PBEsol+D3 gives CH₂ClF (P2₁) a lowest zone-centre optic mode frequency (negative when imaginary) of 69.40 cm-1.

GGA-PBEsol gives the Rh-Cu compound RhCu₂ (P6̄2m) an enthalpy of formation of 0.19 eV atom⁻¹.

r²SCAN predicts that famatinite Cu₃S₄Sb (I4̄2m) has a unit cell dimension a of 5.370 Å, a c of 10.74 Å, a crystal density of 4.723 g/cm3, an average distance from each atom to its closest neighbor of 2.307 Å, a shortest Cu nearest-neighbour distance of 2.287 Å and a longest Cu bond length in the first coordination shell of 2.297 Å. In the lab, Cu3S4Sb (I-42m) shows a = 5.382, c = 10.759 Å (powder X-ray diffraction) and a density of 4.69 g/cm³ (famatinite, 299 K, X-ray cell volume).

LDA predicts that the Yb-Ni-Au compound YbNi₄Au (F4̄3m) (remark: doubtful) has an enthalpy of formation of -0.34 eV atom⁻¹.

r²SCAN+D3(BJ)-ATM gives Al₆As₇B (R3m) an enthalpy of formation of -0.43 eV atom⁻¹.

r²SCAN+rVV10 gives the Mg-Sc-Pd-Ni compound MgScPdNi (F4̄3m) an enthalpy of formation of -0.55 eV atom⁻¹.

PET-OMAD-S (machine-learned potential) gives the Ir-Pt compound IrPt (R3̄m) a C44 of 137.0 GPa, a ν_VRH of 0.284, a polycrystalline longitudinal elastic wave velocity vl of 4.707 km s⁻¹, a polycrystalline transverse sound velocity of 2.583 km s⁻¹ and a Debye temperature ΘD from the average sound velocity of 351.4 K.

GGA-PBEsol gives cesium cadmium tin chloride (Cs₂CdSnCl₆) (Fm3̄m) an enthalpy of formation of -1.54 eV atom⁻¹.

GGA-PBEsol gives Ru2CuAl (P4mm) (remark: without LO-TO splitting) a highest optical phonon frequency at Γ of 329 cm-1.

HSE06+D3 predicts that H6O2ICl (R3m) (-3% biaxial strain in the (0001) plane) has a unit cell dimension a of 4.808 Å, a crystal density of 2.320 g/cm3, an average distance from each atom to its closest neighbor of 1.229 Å, a shortest I nearest-neighbour distance of 2.262 Å, a longest I bond length in the first coordination shell of 2.262 Å and a (0001) out-of-plane strain of 5.335 %.

r²SCAN gives Ca2MgS3 (P-3m1) a unit cell dimension a of 3.914 Å, a c of 9.596 Å, a crystal density of 2.617 g/cm3 and an average distance from each atom to its closest neighbor of 2.744 Å.

r²SCAN predicts that CuInGa4S8 (P-42m) has a cell volume per atom of 21.4 Å3/atom.

r²SCAN gives GeSi7C2 (R3m) a DOS near EF (about ±0.2 eV) of 0.070 states/eV per atom.

GGA-PBEsol predicts that Cu2ZnSnS4 (I-4) (-3% uniaxial strain along [001]) (remark: doubtful: differences from other cells or methods may come from unequal k-meshes, smearings or other settings) has a direction-averaged lattice contribution to the thermal conductivity at 300 K of 12.46 W/(m K), a κ_lat ⊥ c at 300 K of 12.81 W/(m K), a lattice thermal conductivity parallel to c (300 K) of 11.77 W/(m K) and a mean κ_lat of the monoisotopic crystal at T = 300 K of 12.72 W/(m K). In the lab, unstrained Cu2ZnSnS4 (I-4) shows a thermal conductivity of 4.72 W/(m K) (300 K).

MACE-MPA-0 (machine-learned potential) gives GeInNaO₄ (I4̄) a cell volume per atom of 17.0 Å3/atom.

MACE-MPA-0+D3(BJ) (machine-learned potential) predicts that chalcopyrite GaLiSe₂ has a C44 of 29.83 GPa, a maximum zone-centre phonon frequency ω_max of the modelled cell of 379.6 cm-1, a ν_VRH of 0.300, a polycrystalline longitudinal elastic wave velocity vl of 3.952 km s⁻¹, a polycrystalline transverse sound velocity of 2.112 km s⁻¹ and a Debye temperature ΘD from the average sound velocity of 247.6 K.

r²SCAN predicts that Sc2O2Se (P-3m1) has a cell volume per atom of 14.4 Å3/atom.

HSE03+SOC predicts that the Co-Pd-Sn compound CoPdSn₂ (P3̄m1) (lattice parameters set to CoCuSn₂ values) has a theoretical band gap of 0.00 eV.

SevenNet-0 (machine-learned potential) predicts that Ga₆N₃PSb₂ (Cm) (remark: doubtful: the cell and its end members may not have kept one structure) has an energy of mixing ΔE_mix (reference states: Ga₃P₂Sb and Ga₃N₂Sb, both in space group Cm) of 80.39 meV per atom.

r²SCAN+rVV10 gives W3SSe5 (P3m1) a cell volume per atom of 20.3 Å3/atom.

MACE-MPA-0 (machine-learned potential) predicts that the Nb-Al-Bi compound Nb₆AlBi (Pm3̄) has a cell volume per atom of 18.6 Å3/atom.

GAM predicts that Ge₂LaRu₂Si₄Y (Amm2) has an enthalpy of formation of -0.53 eV atom⁻¹.

PET-MAD-S 1.6 (machine-learned potential) predicts that niobium indium carbide (Nb₂InC) (R3m) has a cell volume per atom of 15.8 Å3/atom.

AM05 gives Au₂SeTe₂ (C2/m) a DOS near EF (about ±0.2 eV) of 0.477 states/eV per atom.